When ScNi2Si2 (space group No. 139) is calculated with DFT-HSE06, the computed electronic band gap is 0.0 eV.

We ran DFT-HSE06 on Sn2F3Br (space group No. 63) and found that its computed electronic band gap is 3.3 eV.

Experiment gives Zn0.75Mg0.25S (alloy, P63mc) a band gap of 3.95 eV (film, 300 K, optical transmission). We ran GW (G0W0 from r²SCAN) on MgZn3S4 (space group No. 156) and found that its computed electronic band gap is 3.8 eV.

In experiments on unstrained CuPS3 (P42/mnm), the band gap is 2.2 eV (298 K, UV-vis diffuse reflectance). When CuPS3 (space group No. 136) (+3.6% [001] uniaxial strain) is calculated with DD-r²SCANH, the computed electronic band gap is 2.3 eV.